Computed values

[B1WC] MgAg2SiTe4 (I-42m), -3% biaxial strain in the (100) plane, other dimensions held: theoretical VBM–CBM gap = 1.53 eV
[LAK] Mn2PtB2 (Cmmm): density of states N(E) averaged over approximately E_F ± 0.2 eV = 0.365 states/eV per atom, DOS spin polarization near E_F = -0.76 %, max. atomic spin moment m_s = 3.493 μB
[PET-OMat-S (machine-learned potential)] orthorhombic Ti3P4 (Pnma): cell volume per atom = 16.2 A^3/atom
[DFT-PBEsol] monoclinic Na2AcLaSe4 (P2/m), constrained to the Na2AcYSe4 lattice: lowest q = 0 optical phonon frequency ν_opt (minus sign if imaginary) = 45.84 cm-1, mean clamped-ion dielectric constant = 6.068, directionally averaged long-wavelength refractive index = 2.463
[DFT-PBEsol] orthorhombic Mo2Ru3Ag2Rh (Amm2): lowest q = 0 optical phonon frequency ν_opt (minus sign if imaginary) = 73.29 cm-1, e-ph coupling constant = 0.437, mean free path of electrons at room temperature = 5.388 nm
[hybrid DFT (HSE06)] rhombohedral SnB2TiS6 (R-3): theoretical VBM–CBM gap = 1.02 eV
[DFT-PBEsol] orthorhombic HfO2 (Pnma) (remark: doubtful: two programs disagree under PBEsol): ΔE_f = -3.54 eV per atom [experimental value: HfO2 (P21/c): formation enthalpy = -1145 kJ/mol (298 K, Barin thermochemical tables)]
[PBE0-1/3] tetragonal GaAlPBi (P-4m2): theoretical VBM–CBM gap = 1.40 eV
[DFT-PBEsol] rhombohedral Ba2PtSe (R-3m) (remark: without LO-TO splitting): ω_max(Γ) = 124 cm-1
[HSEsol] monoclinic SnPbYI7 (Cm): theoretical VBM–CBM gap = 2.58 eV
[MACE-MPA-0 (machine-learned potential)] Ti3Ni3InGa2 (Amm2): cell volume per atom = 14.7 A^3/atom
[DFT-PBEsol] KSrCO3F (P-6m2), -3% biaxial strain in the (0001) plane: lowest q = 0 optical phonon frequency ν_opt (minus sign if imaginary) = 55.56 cm-1